Simulation summary

We ran HSEsol on Cu3Mg(OH)6Cl2 in P-3m1 and found that its Debye temperature is 445 K.
Measurements on NdN (Fm-3m) find a volume of 17.08 Å³/atom (diffraction). When neodymium nitride in Fm-3m is calculated with SCAN, the volume is 17.0 A^3/atom.
We ran LAK on B2 OsTi in Pm-3m and found that its E_f is -0.86 eV atom⁻¹.
Measurements on SrCl2 (Fm-3m) find an electronic permittivity of 2.7 (fluorite, 80 K). When fluorite-type strontium chloride in Fm-3m is calculated with revPBE, the optical dielectric constant is 2.78.
In the lab, TlSe (I4/mcm) shows a formation enthalpy of -61 kJ/mol (α, 298.15 K, electrochemical cell). When tetragonal thallium monoselenide is calculated with BEEF-vdW, the E_f is -0.28 eV atom⁻¹.
In experiments on CsPb2Br5 (I4/mcm), a = 8.476, c = 15.197 Å (powder XRD). When tetragonal CsPb2Br5 in I4/mcm is calculated with vdW-DF3-opt2, the cell length a is 8.463 angstrom and the cell parameter along the c axis is 14.816 angstrom.
Experiment gives MnAs (Pnma) a volume of 16.73 Å³/atom (diffraction). When α-manganese arsenide is calculated with DFT (PBE), the volume is 16.0 A^3/atom.
We ran HSE06+D3 on FeTe2O5Br in P21/c (remark: D3 may have made this false) and found that its cell length a is 13.281 angstrom, its b-axis lattice constant is 6.558 angstrom, its cell parameter along the c axis is 14.172 angstrom and its unit-cell angle β is 108.45 degrees.
We ran vdW-DF2 on samarium scandate in Pnma and found that its aggregate shear modulus is 79.7 GPa, its aggregate Young's modulus is 204 GPa, its Poisson's ratio of a randomly oriented polycrystal is 0.278, its C11 is 275 GPa, its C12 is 105 GPa and its C13 is 108 GPa.
When Sr-åkermanite (Sr2MgSi2O7) in P-421m is calculated with r2SCAN meta-GGA, the cohesive energy is 6.12 eV atom⁻¹.
Experiment gives Fe3Al (Fm-3m) a C44 of 131 GPa (298 K). When triiron aluminide in Fm-3m is calculated with optB86b-vdW, the C33 is 227 GPa, the C44 is 148 GPa and the C66 is 148 GPa.
Experimentally, MnTiO3 (R-3) has a highest zone-centre phonon of 684 cm⁻¹ (ilmenite, ceramic, 300 K, Raman spectroscopy). We ran r²SCAN+D4 on pyrophanite (MnTiO3) in R-3 (remark: without LO-TO splitting) and found that its top zone-centre optical mode is 671 cm⁻¹.